Simulation summary

According to DFT-PBEsol, C1 N2 Nb1 Ta1 V1 (space group No. 38) ((010) plane strained biaxially by +3%) has a DOS within ~0.4 eV of E_F of 0.295 states/eV per atom, a strain energy per atom of 32.63 meV/atom and an average in-plane stress (tensile positive) of 15.82 GPa.
At the DFT (LDA) level, PbZrO3 (space group Amm2) (+1.6% biaxial strain in the (010) plane) shows an average volume per atom of 14.3 A^3/atom. Measurements on unstrained PbZrO3 (Amm2) find a volume of 14.36 Å³/atom (diffraction).
At the rigid-ion Morse (force field) level, Ni1 O6 Ti2 Zn1 (space group No. 146) shows an average volume per atom of 10.4 A^3/atom.
At the DFT-r2SCAN level, Co2ZrSi2 (space group I4/mmm) shows a wavenumber of the lowest-lying optical phonon at the Brillouin zone centre (negative if imaginary) of 171.1 cm-1.
At the PW91 level, O6 Sn1 Sr2 Ti1 (space group No. 83) (using the Sr₂HfSnO₆ cell parameters) shows an electron effective mass of 0.41 mₑ.
At the DFT-PBEsol level, CdZnTe2 (space group P3m1) shows an average volume per atom of 31.1 A^3/atom.
At the PET-OMAD-S (machine-learned potential) level, In2AlP2Sb (space group Imm2) (+1.5% biaxial strain in the (100) plane) shows a wavenumber of the lowest-lying optical phonon at the Brillouin zone centre (negative if imaginary) of 54.13 cm-1.
According to GFN1-xTB (tight binding), Al3 In1 P4 (space group No. 215) ((001) plane strained biaxially by +0.5%) has a strain energy per atom of 0.310 meV/atom and an average in-plane stress (tensile positive) of 0.437 GPa.